Cs3Co2Fe3O10 in C2
functional: r²SCAN+U
cell volume per atom: 19.7 Å³/atom

ordered Cs0.5Rb0.5SnI3 in Fm-3m, cubic
functional: HSEsol
cell volume per atom: 46.6 Å³/atom

Ta9Os5Rh2Ir4 in I-4, tetragonal
functional: DFT (PBE)
cell volume per atom: 16.0 Å³/atom

Ni7O8 in C2/m, monoclinic
functional: r²SCAN+U
cell volume per atom: 9.5 Å³/atom

NaBiGe2O6 in R3, rhombohedral
functional: DFT (r2SCAN)
cell volume per atom: 10.6 Å³/atom

CsRbTe2 in P-6m2
functional: DFT (r2SCAN)
cell volume per atom: 51.7 Å³/atom

BaMgSn in P4/nmm, tetragonal
functional: DFT (PBE)
cell volume per atom: 33.5 Å³/atom

Li2S in P4/nmm, tetragonal
functional: hybrid DFT (HSE06)
cell volume per atom: 14.5 Å³/atom
observed: Li2S (Fm-3m): volume 15.62 Å³/atom (diffraction)

LiAl(PO4)F in P-1, triclinic
functional: DFT (r2SCAN)
cell volume per atom: 9.9 Å³/atom

RbPdF4 in P4/mmm, tetragonal
functional: DFT (r2SCAN)
cell volume per atom: 17.4 Å³/atom

YScPdCu in P4/nmm, tetragonal
functional: DFT (PBEsol)
cell volume per atom: 18.7 Å³/atom

Gd2LuPt2 in P4/mbm, tetragonal
functional: DFT (r2SCAN)
cell volume per atom: 23.6 Å³/atom

Cs2MgI2Br2 in I4/mmm, tetragonal
functional: DFT (r2SCAN)
cell volume per atom: 40.7 Å³/atom

Sr2Ca2Ni3C5 in C2/m, monoclinic
functional: DFT (r2SCAN)
cell volume per atom: 16.7 Å³/atom

CuPtF6 in P-1, triclinic
functional: DFT (PBE)
cell volume per atom: 13.2 Å³/atom
observed: volume 12.28 Å³/atom (diffraction)

Fe2Co in P4/nmm, tetragonal
functional: DFT (r2SCAN)
cell volume per atom: 11.4 Å³/atom

BiVO4 in P2_1/m, monoclinic
functional: DFT (r2SCAN)
cell volume per atom: 15.1 Å³/atom
observed: BiVO4 (Pbcn): volume 13.44 Å³/atom (diffraction)

PdPtI4 in R-3, rhombohedral
functional: HSE06+D3
cell volume per atom: 30.9 Å³/atom

Mn3NiBi3 in R3m, rhombohedral
functional: DFT (r2SCAN)
cell volume per atom: 22.0 Å³/atom

NiRhO3 in R-3, rhombohedral
functional: DFT (r2SCAN)
cell volume per atom: 9.9 Å³/atom

LaCo2Ge2 in I4/mmm, tetragonal
functional: DFT (PBE)
cell volume per atom: 17.4 Å³/atom

LaNi2Al3 in Cmcm, orthorhombic
functional: DFT (PBE)
cell volume per atom: 17.2 Å³/atom
observed: volume 17.06 Å³/atom (diffraction)

ScZr2Si2 in P4/mbm, tetragonal
functional: DFT (r2SCAN)
cell volume per atom: 18.8 Å³/atom

HfNiBe in Pnma, orthorhombic
functional: DFT (r2SCAN)
cell volume per atom: 13.2 Å³/atom

MnF3 in R-3, rhombohedral
functional: r²SCAN+U
cell volume per atom: 13.4 Å³/atom
observed: MnF3 (C2/c): volume 12.55 Å³/atom (diffraction)

BeF2 in Amm2, orthorhombic
functional: DFT (PBE)
cell volume per atom: 20.3 Å³/atom
observed: BeF2 (P6222): volume 12.43 Å³/atom (diffraction)

K2CuAlP2 in Ibam, orthorhombic
functional: DFT (r2SCAN)
cell volume per atom: 21.7 Å³/atom

SrPbLuTaO6 in R3, rhombohedral
functional: DFT (r2SCAN)
cell volume per atom: 14.0 Å³/atom

ZrWSi in Pnma, orthorhombic
functional: DFT (PBE)
cell volume per atom: 17.0 Å³/atom

LiLa4AuO8 in Cmmm, orthorhombic
functional: DFT (r2SCAN)
cell volume per atom: 14.8 Å³/atom
observed: volume 14.80 Å³/atom (diffraction)

CrVO4-type GaPO4
functional: DFT (r2SCAN)
cell volume per atom: 10.3 Å³/atom
observed: GaPO4 (P3121): volume 12.74 Å³/atom (293 K, diffraction)

Tl3NbTe4 in I-43m
functional: r²SCAN+rVV10
cell volume per atom: 35.4 Å³/atom